Simulation summary

When TiOF (P4$_1$2$_1$2) is calculated with PBEsol+DMFT, the calculated band gap is 0.00 eV.
We ran optB88-vdW on LiAlTiSe$_4$ (I$\bar{4}$) and found that its calculated smallest direct gap is 1.589 eV.
When Pt$_3$SeS$_3$Te$_2$ (P3m1) is calculated with vdW-DF3-opt2, the density of states within about 0.2 eV of the Fermi level is 0.288 states/eV per atom.
When Ga4Al3P2As5 (R3m) is calculated with DFT (PBEsol), the energy of formation is -0.39 eV per atom.
We ran DFT (PBEsol) on Hf2Ni2AlAs (I-42d) (+2% uniaxial strain along [001], other dimensions held) and found that its hole mass (harmonic mean over directions) is 0.542 m_e, its energy relative to the unstrained cell is 4.922 meV/atom and its uniaxial stress, positive in tension is 4.679 GPa.
When VTaNbN3 (P3m1) (at 12 GPa) is calculated with r2SCAN meta-GGA, the calculated band gap is 0.00 eV.
When Pd$_5$Au (P4/mmm) is calculated with r2SCAN meta-GGA, the density is 13.11 g/cm³, the mean distance to the nearest neighbour is 2.762 Å, the lattice constant a is 2.807 Å, the lattice constant c is 11.73 Å and the mean distance from the Au site to its 12 nearest neighbours is 2.834 Å.
We ran r2SCAN meta-GGA on MgYAu$_2$ (P6$_3$/mmc) and found that its bulk modulus is 94 GPa.
We ran MS2 on Lu6TeO12 (R-3) and found that its energy of formation is -3.27 eV per atom.
When Ba4BiTe2I (I4/mmm) is calculated with r2SCAN meta-GGA, the density is 5.245 g/cm³, the mean distance to the nearest neighbour is 3.499 Å, the lattice constant a is 7.099 Å, the lattice constant c is 14.33 Å and the mean distance from the Bi site to its 6 nearest neighbours is 3.504 Å.
We ran PET-MAD-S 1.6 (machine-learned potential) on TiSi$_3$O$_8$ (Cmmm) and found that its volume is 8.4 Å³ per atom.
When C$_{16}$H$_{12}$O$_2$Se$_9$ (P$\bar{1}$) (in the C$_{16}$H$_{12}$O$_2$S$_9$ lattice) is calculated with HSE06+D3(BJ), the calculated smallest direct gap is 1.734 eV and the hole mass (harmonic mean over directions) is 1.752 m_e.
When Ta2Fe3Al (P4/mmm) is calculated with PET-OMat-S (machine-learned potential), the bulk modulus is 199 GPa.
When Rb$_2$InGaAs$_2$O (Cm) (at a pressure of 3 GPa) is calculated with DD-RSH-CAM, the calculated band gap is 2.15 eV.
When Al$_4$N$_2$AsSb (Pmm2) ((100) plane strained biaxially by +2%) is calculated with PET-OMAD-S (machine-learned potential) (remark: doubtful: it relaxed to a cell whose proportions differ from the given one's by over 8%), the energy relative to the unstrained cell is 5.261 meV/atom and the mean in-plane stress, positive in tension is 2.433 GPa.
We ran SevenNet-0 (machine-learned potential) on V$_2$MnIr$_9$ (P4/mmm) (remark: not the ground state) and found that its shear modulus (Hill average) is 81.84 GPa, its Young's modulus (Hill average) is 221.5 GPa, its elastic constant C11 is 327.7 GPa, its elastic constant C12 is 217.9 GPa, its elastic constant C13 is 215.4 GPa and its elastic constant C33 is 309.0 GPa.
When SrAgAl$_3$Ga$_3$ (P4mm) ((100) plane strained biaxially by -1%) is calculated with r2SCAN meta-GGA, the lattice constant c is 7.950 Å, the density is 5.020 g/cm³, the mean distance to the nearest neighbour is 2.676 Å, the shortest distance from Ag to its first shell of neighbours is 2.595 Å, the longest distance from Ag to its first shell of neighbours is 2.668 Å and the strain normal to the (100) plane is 0.792 %.
When CaLaIr$_4$As$_4$ (P4/mmm) ((001) plane strained biaxially by +4.5%) is calculated with vdW-DF-cx (remark: doubtful), the density of states within about 0.2 eV of the Fermi level is 0.846 states/eV per atom.
We ran MVS on Ge3TeS3Se2 (P3m1) and found that its calculated band gap is 0.00 eV.
We ran sX-LDA on Zr3TiSe8 (Cmmm) (+3% uniaxial strain along [010]) and found that its calculated band gap is 0.27 eV.
We ran MS-B86bl on CaNb$_2$S$_6$ (C2/m) and found that its mean electron mass is 1.07 electron masses.
We ran DFT (PBEsol) on ZrCrP (Pnma) and found that its volume is 14.4 Å³ per atom.
When YHfGe (P4/nmm) (in the YTiGe lattice) is calculated with r2SCAN+SOC, the density of states within about 0.2 eV of the Fermi level is 0.697 states/eV per atom.
When Mg$_5$Ni$_3$O$_8$ (R$\bar{3}$m) (moments aligned in the same direction) is calculated with WC, the largest spin moment on one atom is 1.564 μB.
When ordered In$_{0.25}$Sc$_{0.25}$Al$_{0.5}$N (I$\bar{4}$m2) is calculated with optB86b-vdW (remark: doubtful), the hole mass (harmonic mean over directions) is 0.600 m_e.
When rhombohedral Se (R$\bar{3}$) (at a pressure of 4.5 GPa) is calculated with rSCAN, the calculated smallest direct gap is 1.384 eV. When Se (P3221) at ambient pressure is measured, the smallest direct gap is 1.95 eV (at an unstated temperature).
When K$_2$Pd$_2$CoS$_4$ (Fmmm) (non-spin-polarized) is calculated with DFT (PBEsol), the lattice constant a is 6.246 Å, the lattice constant b is 9.709 Å, the lattice constant c is 13.09 Å, the density is 4.002 g/cm³ and the mean distance to the nearest neighbour is 2.471 Å.
When MgB2SiN4 (I-42m) is calculated with HSE06 hybrid DFT (remark: doubtful), the hole mass (harmonic mean over directions) is 0.864 m_e.
We ran PBEsol+DMFT on ZrCo2 (Fd-3m) and found that its largest lasting moment of a d shell in the paramagnet is 0.224 μB, its largest instantaneous moment of a d shell is 1.472 μB and its mass enhancement of the quasiparticles is 1.400.
When Zn$_4$P$_6$N$_{12}$S (I$\bar{4}$3m) is calculated with DFT (PBEsol), the energy of formation is -0.66 eV per atom.
We ran GFN1-xTB (tight binding) on Ag$_8$Pd (P$\bar{3}$m1) and found that its volume is 18.5 Å³ per atom.
When CoPtCuAl$_6$ (P4mm) is calculated with MACE-MPA-0 (machine-learned potential), the elastic constant C44 is 46.11 GPa, the Poisson's ratio (Hill average) is 0.308, the longitudinal speed of sound in a polycrystal is 5.925 km/s, the transverse speed of sound in a polycrystal is 3.121 km/s and the elastic Debye temperature is 410.5 K.